Calculated properties

A Br_{Cl}[0] center in cubic ordered CuCl0.5Br0.5 (space group #198) (simulation box of 32 atoms) was studied in GFN1-xTB (tight binding), where its calculated largest energy gap near the Fermi level equals 1.015 eV and its calculated energy gap between occupied and unoccupied states equals 1.015 eV.
A V_{O}[0] center in cubic cadmium zirconium oxide Cd2ZrO4 (space group #227) (simulation box of 28 atoms) was studied in HSE06@PBE, where its calculated largest energy gap near the Fermi level equals 2.368 eV and its calculated energy gap between occupied and unoccupied states equals 2.368 eV.
cubic ordered Ga0.25Al0.75N (space group #215) was studied in HSEsol, where its calculated largest energy gap near the Fermi level equals 4.562 eV and its calculated energy gap between occupied and unoccupied states equals 4.562 eV. Experiment gives Ga0.25Al0.75N (alloy, wurtzite, P63mc) a band gap of 5.25 eV (film, 300 K, deep-UV photoluminescence).
Within HSE06@PBE, GeSi3O8 (space group Cmmm) is found to have a calculated largest energy gap near the Fermi level of 5.556 eV and a calculated energy gap between occupied and unoccupied states of 5.556 eV.
A sheet of BiSb3Se6 was studied in HSE03, where its calculated largest energy gap near the Fermi level equals 0.905 eV and its calculated energy gap between occupied and unoccupied states equals 0.905 eV.
A C_{N} center in trigonal lithium manganese nitride Li2MnN2 (space group #164) (4.17% C substitution) was studied in r2SCAN+rVV10, where its calculated largest energy gap near the Fermi level equals 0.698 eV and its calculated energy gap between occupied and unoccupied states equals 0.265 eV.
rhombohedral F2 H1 Li1 (space group #166) was studied in DFT-HSE06, where its calculated largest energy gap near the Fermi level equals 10.35 eV and its calculated energy gap between occupied and unoccupied states equals 10.35 eV.
cubic cesium yttrium silver chloride Cs2YAgCl6 (space group #225) was studied in DFT-HSE06, where its calculated largest energy gap near the Fermi level equals 5.556 eV and its calculated energy gap between occupied and unoccupied states equals 5.556 eV.